With r²SCAN, we obtain for N_O in NaReO4 in I41/a (doped with 6.25% nitrogen) (remark: doubtful) a largest spin moment on one atom of 0.523 μB.

Calculations on a nanosheet of CrSBr in Pmmn (1 monolayer) with LDA yield a largest spin moment on one atom of 3.015 μB.

With GGA-PBE, we obtain for Sc_i⁰ in C-type Sc2O3 (40-atom simulation cell) a largest spin moment on one atom of 0.228 μB.

With GGA-PBEsol, we obtain for the (1 0 0) facet of TiRuO4 in Cmmm (6.5 Å slab) (remark: doubtful) a largest spin moment on one atom of 0.115 μB.

With r²SCAN, we obtain for Zn_In (site 2 of 2) in In2BAlN4 in I-4 (1/10 substitution) a largest spin moment on one atom of 0.106 μB.

With GGA-PBE, we obtain for a thin (110)-oriented layer of NiZn (≈8 Å thick, Zn → Pt substitution at the outermost Zn sites) a largest spin moment on one atom of 0.207 μB.

With GGA-PBE, we obtain for a sheet of VCrBr3Cl3 a largest spin moment on one atom of 2.735 μB.

With GGA-PBE, we obtain for the (0001) facet of PrH3O3 in P63/m (3.7 Å slab) a largest spin moment on one atom of 1.896 μB.

Calculations on Mn2SeTe in Cm with LDA yield a largest spin moment on one atom of 4.229 μB.

With GGA-PBEsol, we obtain for Sr2NiTeO6 in I4/m (remark: not the ground state) a largest spin moment on one atom of 1.539 μB.

Calculations on a nanosheet of scacchite (MnCl2) in R-3m (N = 2 layers) with LDA (VWN)+U (remark: not the ground state) yield a largest spin moment on one atom of 4.571 μB.

In experiments on CoAl2O4 (Fd-3m), the ordered moment is 1.9 μB (spinel, for Co, 3 K, neutron powder diffraction). Calculations on CoAl2O4 spinel with r2SCAN+rVV10 yield a largest spin moment on one atom of 2.633 μB.

Calculations on FeIrAl2 in Fm-3m with SCAN yield a largest spin moment on one atom of 0.168 μB.

With r2SCAN+rVV10, we obtain for a nanosheet of MoPtS3Se in Pm (N = 2 layers) a largest spin moment on one atom of 0.000 μB.

With LDA, we obtain for H_i⁰ in KReO4 in C2/c (24-atom simulation cell) (remark: doubtful: the result may have an error that comes from the set-up or the analysis) a largest spin moment on one atom of 0.255 μB.

With r²SCAN, we obtain for mawbyite (H2PbFe2As2O10) (remark: not the ground state) a largest spin moment on one atom of 3.953 μB.

With GGA-PBEsol, we obtain for V_Ga⁰ in CsGaS2-mC16 in C2/c (32-atom simulation cell) a largest spin moment on one atom of 0.186 μB.

Calculations on V_P⁰ in InAlP2 in P-4m2 (32-atom simulation cell) with RPBE yield a largest spin moment on one atom of 0.230 μB.

Calculations on a nanosheet of HfVO4 with GGA-PBEsol yield a largest spin moment on one atom of 0.995 μB.

Calculations on a neutral Tl vacancy in TlAlF4 in I4/mcm (24-atom cell) with r²SCAN yield a largest spin moment on one atom of 0.224 μB.

With r²SCAN, we obtain for N substituting for O in WO3 in Pm-3m (4.17% N) (remark: doubtful) a largest spin moment on one atom of 0.560 μB.

Calculations on V_In⁰ in a sheet of BiInSe3 (20-atom simulation cell) with PBE+D3(BJ) yield a largest spin moment on one atom of 0.367 μB.

When Co3Sn2S2 (R-3m) is measured, the ordered moment is 0.3 μB (rhombohedral shandite, for Co, earlier transport measurements as cited). Calculations on shandite-type Co3Sn2S2 with GGA-PBEsol yield a largest spin moment on one atom of 0.336 μB.

Calculations on PbFCl-type GdOBr in P4/nmm with GGA-PBE yield a largest spin moment on one atom of 6.772 μB.

With r²SCAN, we obtain for O_F in SrCa3F8 in Pm-3m (doped with 12.5% oxygen) (remark: doubtful) a largest spin moment on one atom of 0.729 μB.

When CoV2O6 (C2/m) is measured, the ordered moment is 4.77 μB (for Co, 4 K, neutron powder diffraction). With GGA-PBEsol, we obtain for CoV2O6 in C2/m a largest spin moment on one atom of 2.318 μB.

With HSE03, we obtain for Zn substituting for Au in RbAu in Pm-3m (1 in 16) a largest spin moment on one atom of 0.016 μB.

Calculations on a thin (110)-oriented layer of EuO (film thickness ~9 Å) with GGA-PBEsol yield a largest spin moment on one atom of 6.590 μB.

With r²SCAN, we obtain for N_O (next to 1 Al, 1 Cd and 2 In) in CdInAlO4 in Imma (1/16 substitution) (remark: doubtful) a largest spin moment on one atom of 0.479 μB.

With GGA-PBEsol, we obtain for TiVO4 in Pmn21 a largest spin moment on one atom of 0.630 μB.

In experiments on BiFeO3 (R3c), the ordered moment is 4.11 μB (rhombohedrally distorted perovskite, single crystal, for Fe). Calculations on R-phase BiFeO3 with vdW-DF2 yield a largest spin moment on one atom of 3.782 μB.

With LAK, we obtain for a neutral Se vacancy (next to 3 Cr) in MoCrS2Se2 in P3m1 (24-atom cell) a largest spin moment on one atom of 2.877 μB.